The (100) face of CoFeN in Pmn2_1, orthorhombic (5.6 Å thick film) was studied in GGA-PBE, where its density of states within about 0.2 eV of the Fermi level equals 1.092 states/eV per atom, its spin polarisation near the Fermi level equals -39.90 % and its largest spin moment on one atom equals 2.331 μB. Within WC, TiPdSi2 in P21/m is found to have a density of states within about 0.2 eV of the Fermi level of 0.339 states/eV per atom. Within GGA-PBEsol, a slab cut parallel to the (0001) plane of silver (Ag) (thickness ≈ 12 Å, Au substituted for the outermost Ag) is found to have a density of states within about 0.2 eV of the Fermi level of 0.298 states/eV per atom. Within r²SCAN, D03 GaFe3 is found to have a density of states within about 0.2 eV of the Fermi level of 0.920 states/eV per atom, a mean Fermi velocity of 3.010 10⁵ m/s, a spin polarisation near the Fermi level of -62.68 % and a largest spin moment on one atom of 2.512 μB. When GaFe3 (Fm-3m) is measured, the ordered moment is 2.5 μB (for Fe). Within GGA-PBEsol, the (100) surface of NiBiP in Pca21 (9.0 Å film) is found to have a density of states within about 0.2 eV of the Fermi level of 0.447 states/eV per atom. Within GGA-PBE, the (100) face of GaFe2As in P2_1, monoclinic (13.6 Å thick film) (remark: doubtful) is found to have a density of states within about 0.2 eV of the Fermi level of 1.314 states/eV per atom. Within GGA-PBEsol, a (111) film of TiH2 (about 8 Å thick, with F for the outermost H) is found to have a density of states within about 0.2 eV of the Fermi level of 0.641 states/eV per atom. ZnRuB4 in Pmm2, orthorhombic was studied in optB86b-vdW, where its density of states within about 0.2 eV of the Fermi level equals 0.385 states/eV per atom. Within DFT-LDA, the (11-20) face of VSiC2 in R3m, rhombohedral (6.2 Å thick film) (remark: doubtful) is found to have a density of states within about 0.2 eV of the Fermi level of 0.352 states/eV per atom. Within GGA-PBE, the (10-10) face of PtSeTe in P-3m1, trigonal (17.0 Å thick film) is found to have a density of states within about 0.2 eV of the Fermi level of 0.425 states/eV per atom. Within GGA-PBEsol, the (100) face of NbVS4 in Cmmm, orthorhombic (8.2 Å thick film) is found to have a density of states within about 0.2 eV of the Fermi level of 0.892 states/eV per atom. Within GGA-PBEsol, rock-salt neodymium monoxide (remark: doubtful) is found to have a density of states within about 0.2 eV of the Fermi level of 2.960 states/eV per atom and a spin polarisation near the Fermi level of 90.85 %. A slab cut parallel to the (100) plane of tin antimonide (SnSb) (thickness ≈ 9 Å, Pb substituted for the outermost Sn) was studied in GGA-PBE, where its density of states within about 0.2 eV of the Fermi level equals 0.396 states/eV per atom. The (001) face of D0a AlCu3 (13.7 Å thick film) was studied in GGA-PBE, where its density of states within about 0.2 eV of the Fermi level equals 0.305 states/eV per atom. Within DFT-LDA, B11 ZrAg in P4/nmm is found to have a density of states within about 0.2 eV of the Fermi level of 0.563 states/eV per atom and a mean Fermi velocity of 4.789 10⁵ m/s. MoNbSe4 in Cm, monoclinic was studied in vdW-DF-cx, where its density of states within about 0.2 eV of the Fermi level equals 0.596 states/eV per atom.